Task: estimate the HSE06 hybrid DFT result for Sn3Ge3N8 (R-3m) ((0001)-plane biaxial strain: +2.25%).
Answer: calculated bandgap energy 1.75 eV

Q: What does EAM (force field) give for B2 TiPt?
A: The V/N is 16.7 Å³ per atom.
When it is measured, the volume is 16.26 Å³/atom (diffraction).

Task: estimate the SevenNet-0 (machine-learned potential) result for Gd2Au2GaAs (P-6m2).
Answer: incompressibility 91 GPa

Q: What does PBE+D3 give for Sn2PbSi (Pmm2) (under uniaxial strain of +2.25% in the [010] direction)?
A: The N(E) within ~0.2 eV of E_F is 0.098 states/eV per atom.